Simulation summary

1. orthorhombic Ag1 In3 Ti4 (Fmmm), Zn_In (next to 4 Ag and 8 Ti), 1/12 substitution: r2SCAN meta-GGA average DOS within approximately ±0.4 eV of the Fermi level 0.965 states/eV per atom
2. monoclinic ordered CSi0.5Ge2.5 (Pm): DFT (PBEsol) enthalpy of formation 0.37 eV atom⁻¹
3. monoclinic ordered Cd0.25Zn0.75S0.75Te0.25 (Cm), Te_i^0, supercell size: 32 atoms: HSE06 hybrid DFT calculated largest energy gap near the Fermi level 1.351 eV, calculated energy of the lowest unoccupied state relative to the highest occupied state 1.351 eV
4. tetragonal Pt1 Si2 Ti2 (P4/mbm), (100) face, film 15.4 angstroms in thickness: r2SCAN+SOC (remark: doubtful: it includes the strain energy of another functional's geometry) surface energy 2.11 J/m2
5. orthorhombic As1 S2 Y3 (Immm), (100) face, film 7.9 angstroms in thickness: mBEEF WF 2.96 eV
6. Sc2Pd3Sn2 (R3m): PET-OMat-S (machine-learned potential) elastic modulus C44 25.08 GPa, Poisson's ratio (Hill) 0.407, polycrystalline longitudinal sound velocity 4.067 km s⁻¹, transverse acoustic velocity v_T in polycrystalline form 1.610 km s⁻¹, Debye temperature Θ_D from the average sound velocity 201.2 K
7. orthorhombic Co6 Ga5 Ge1 (Cmmm), v_Co^0 (next to 6 Co, 6 Ga and 2 Ge), supercell size: 36 atoms: r2SCAN meta-GGA average DOS within approximately ±0.4 eV of the Fermi level 0.444 states/eV per atom, degree of spin polarisation around E_F 18.41 %, total magnetization of the cell 8.002 Bohr magnetons, highest spin moment of any atom 0.820 Bohr magnetons
8. trigonal ordered Hg0.375Zn0.625S0.375Se0.625 (P3m1), Ag_Hg (next to 4 S), 1/9 substitution: DFT (PBEsol) (remark: doubtful) total magnetization of the cell 0.210 Bohr magnetons, highest spin moment of any atom 0.028 Bohr magnetons
9. CdSrCa3O5 (Cm): r2SCAN meta-GGA average distance between Sr and its 6 nearest neighbours 2.500 Å, average distance between Ca and its 6 nearest neighbours 2.411 Å
10. hexagonal Ta2N (P-31m), Ge_Ta, x_Ge = 5.56%: HSE06 hybrid DFT average DOS within approximately ±0.4 eV of the Fermi level 0.259 states/eV per atom
11. monoclinic Cd2 I1 P3 (C2/c): DFT (PBEsol) volume per atom 23.3 A^3/atom [lab value: Cd2 I1 P3 (Cc): volume = 23.74 Å³/atom (diffraction)]
12. 6R-CaSi2 (R-3m), neutral Ca vacancy, 24-atom cell, Si-rich: optB86b-vdW (remark: doubtful: it includes the strain energy of another functional's geometry) E_f 1.47 eV
13. tetragonal Co4 Ga3 V1 (I4/mmm): DFT (PBEsol) min. optical phonon freq. at Γ (imag. as negative) 148.5 cm-1
14. scheelite CaWO4, (101) face, film 4.7 angstroms in thickness: WC ionization potential 7.25 eV
15. orthorhombic P1 S1 Sc2 (Pmmn): HSE06 hybrid DFT calculated bandgap energy 0.00 eV
16. SrZn5 (P6/mmm), Ga substituting for Zn (6-fold site), 1 in 30: r2SCAN meta-GGA substitution energy E_sub -0.07 eV
17. orthorhombic Ag2 Ca1 Mg5 (Immm), (010) face, film 8.7 angstroms in thickness: r2SCAN+D3(BJ)-ATM (remark: doubtful) average DOS within approximately ±0.2 eV of the Fermi level 0.548 states/eV per atom
18. ZnNbF6 (R-3), (11-20) surface, 10.5 Å film: r2SCAN meta-GGA mean nearest-neighbour distance 1.943 Å, slab thickness d between the centres of the outermost atoms 9.691 Å, shortest interatomic distance 1.851 Å
19. SrRh6As4 (P-6m2), Sn substituting for As (9-fold site), 1 in 12: r2SCAN meta-GGA unit-cell parameter a 7.280 Å, lattice constant c 3.852 Å, mean dopant–neighbour distance over the 9 closest atoms 2.635 Å, volume change per atom 1.496 %
20. triclinic Cl3 Cs1 Ga1 (P-1): r2SCAN meta-GGA electron band mass 0.97 m0
21. trigonal Cd4 Mg2 Se5 Te1 (P3m1), Al_Mg (next to 3 Se and 1 Te), 1/8 substitution: DFT (PBEsol) substitution energy E_sub 1.79 eV
22. hexagonal Mg14 Si1 Zn1 (P-6m2), v_Mg^0 (next to 10 Mg and 2 Zn), 32-atom supercell, elemental reference states: r2SCAN+rVV10 (remark: doubtful: it includes the strain energy of another functional's geometry) E_f 0.81 eV
23. Ti2Cu3Al3 (Pmmm): DFT (PBEsol) average DOS within approximately ±0.4 eV of the Fermi level 0.722 states/eV per atom
24. A15 Nb3Au, Y_Nb, 1/24 substitution: SOGGA11 average DOS within approximately ±0.4 eV of the Fermi level 1.102 states/eV per atom
25. hexagonal Ga1 Ru1 U1 (P-62m), (10-10) face, film 11.6 angstroms in thickness: MACE-MPA-0 (machine-learned potential) surface energy 1.60 J/m2
26. cubic Al1 Mo1 V6 (Pm-3), Va_Mo^0, 32-atom supercell, elemental reference states: DFT (PBEsol) E_f 3.10 eV
27. V5Al3 (I4/mmm), (100) surface, 5.5 Å film: r2SCAN meta-GGA surface energy 2.19 J/m2
28. orthorhombic Pt1 Ta1 (Pmma): r2SCAN+rVV10 average DOS within approximately ±0.2 eV of the Fermi level 0.742 states/eV per atom, avg. Fermi velocity v_F 4.241 10⁵ m/s
29. tetragonal Ge1 Ni9 V2 (P4/mmm): r2SCAN meta-GGA unit-cell parameter a 3.522 Å, lattice constant c 10.60 Å
30. Ga3Al2N2Sb3 (Cm): DFT-LDA average DOS within approximately ±0.4 eV of the Fermi level 0.149 states/eV per atom
31. Sn4S3Se3Te2 (Pm), neutral Sn vacancy (next to 2 S and 4 Se), 24-atom cell: HSE06+D3(BJ) average DOS within approximately ±0.4 eV of the Fermi level 0.058 states/eV per atom
32. Fe3Al (P63/mmc), (10-11) surface, 9.0 Å film: DFT (PBEsol) average DOS within approximately ±0.2 eV of the Fermi level 0.983 states/eV per atom, degree of spin polarisation around E_F -31.50 %, highest spin moment of any atom 2.510 Bohr magnetons